According to r²SCAN, K₂TaNbO₆ [#123] has an average volume per atom of 13 Å3/atom.

At the GGA-PBE level, a 2D sheet of Sn₂SiS₆ shows an ionization potential of 6.6 eV.

According to PBE+U, LaSmCr₂O₆ [#26] has an average volume per atom of 12 Å3/atom.

According to GGA-PBE, polar orthorhombic ZrO₂ (+3% uniaxial strain along [010], other dimensions held) has a calculated bandgap of 3.7 eV. When unstrained ZrO2 (P21/c) is measured, the band gap is 5.5 eV.

At the vdW-DF-C09 level, Al₂Rh [#123] (on the lattice of Al2Cu) shows an electronic DOS in a window of about ±0.2 eV centered on the Fermi energy of 0.439 states/eV per atom and an average band velocity magnitude at EF of 7.024 10⁵ m/s.

According to PET-OMat-S (machine-learned potential), CaMgSn₂ [#123] has an incompressibility of 38 GPa.

According to GGA-PBEsol, In₂AlP₂As [#44] (-3% uniaxial strain along [010]) has a calculated direct gap Eg,dir of 0.916 eV.

At the GGA-PBEsol level, GdLaPd4 [F-43m] (+2% biaxial strain in the (001) plane, other dimensions held) shows an average nearest-neighbor distance of 2.885 Å, a shortest La–X distance (X in the first shell) of 3.195 Å and a largest La–ligand distance in the first coordination shell of 3.368 Å.

According to DFT-LDA, ScGaAl₂O₆ [#146] (+3.6% biaxial strain in the (10-10) plane, other dimensions held) (remark: doubtful) has a hole effective mass (harmonic mean over directions) of 1.248 mₑ.

According to revPBE, VS₂ [#205] (+2% biaxial strain in the (001) plane) has a net magnetic moment μ of 0.5 μ_B/atom.

At the DFT-LDA level, Cd₂Nb [#70] (on the lattice of Mg2Nb) shows an electronic DOS in a window of about ±0.4 eV centered on the Fermi energy of 0.701 states/eV per atom.

At the r²SCAN level, LaTi₃Si₄ [#6] (-3.6% biaxial strain in the (010) plane, other dimensions held) shows an average nearest-neighbor distance of 2.507 Å, a shortest Si–X distance (X in the first shell) of 2.381 Å and a largest Si–ligand distance in the first coordination shell of 3.044 Å.

At the PBE+D3(BJ) level, Ga₂S₂Se [#164] shows an a of 3.692 Å, a c-axis length of 9.601 Å, a density ρ of 4.140 g/cm³ and an average nearest-neighbor distance of 2.333 Å.

At the GGA-PBEsol level, CoNi₂B₃ [#38] shows an electronic DOS in a window of about ±0.4 eV centered on the Fermi energy of 0.409 states/eV per atom.

According to GGA-PBE, CoRu₃Si₈ [#221] has an average volume per atom of 15 Å3/atom.

According to r²SCAN, TaNbSe₅ [#38] has an electronic DOS in a window of about ±0.2 eV centered on the Fermi energy of 0.575 states/eV per atom.

At the GGA-PBEsol level, KLaHf₂O₆ [#25] (remark: doubtful) shows a hole effective mass (harmonic mean over directions) of 1.910 mₑ.

At the PBE+SOC level, Ta₃NbRu₄ [#139] (at 16 GPa) shows a calculated bandgap of 0.0 eV.

At the DFT-LDA level, FeBN₂ [#164] (at 2 GPa) shows an electronic DOS in a window of about ±0.2 eV centered on the Fermi energy of 0.444 states/eV per atom.

According to GGA-PBEsol, K4CuCrS4 [I222] has a largest S–ligand distance in the first coordination shell of 2.341 Å.

According to GGA-PBE, Sn₂SSe [#166] has a formation energy from the elements of -0.4 eV atom⁻¹.

According to GGA-PBEsol, CdZnSSe [R3m] has an a of 4.047 Å, a c-axis length of 19.87 Å, a density ρ of 5.105 g/cm³ and an average nearest-neighbor distance of 2.398 Å.

According to vdW-DF-cx, MgCdSSe [#156] has an average volume per atom of 26 Å3/atom.

According to GGA-PBEsol, ScGaN2 [R-3m] (-0.75% uniaxial strain along [0001]) has a CBM effective mass of 0.50 mₑ.

According to PW91, CsLiBi₂O₆ [#155] has a calculated bandgap of 0.0 eV.

According to GGA-PBE, Ga₃AlPAs₃ [#38] (+0.8% uniaxial strain along [010]) has an a of 4.021 Å, a length of lattice vector b of 8.104 Å, a c-axis length of 11.32 Å, a density ρ of 4.429 g/cm³, an average nearest-neighbor distance of 2.441 Å and a shortest Al–X distance (X in the first shell) of 2.458 Å.

According to SCAN, MoVS2Se2 [P-6m2] (+2.4% biaxial strain in the (0001) plane) (remark: doubtful: so small a gap may close between the k-points) has a calculated bandgap of 0.1 eV.

At the r²SCAN level, AlH₃ [#167] (-1.5% biaxial strain in the (10-10) plane) shows a calculated bandgap of 3.3 eV. Experimentally, unstrained AlH3 (R-3c) has an optical gap of 3.72 eV (powder, UV-vis diffuse reflectance absorption edge).

At the GGA-PBE level, Li₉Pb₄ [#194] shows an average volume per atom of 20 Å3/atom.

According to rev-vdW-DF2, ZrMo2SnS8 [P2] has an average volume per atom of 20 Å3/atom.

At the BLYP level, ZrNbSi₂ [#11] shows a calculated bandgap of 0.0 eV.

At the GGA-PBE level, In₆GeS [#187] (at 1.5 GPa) shows an average volume per atom of 30 Å3/atom.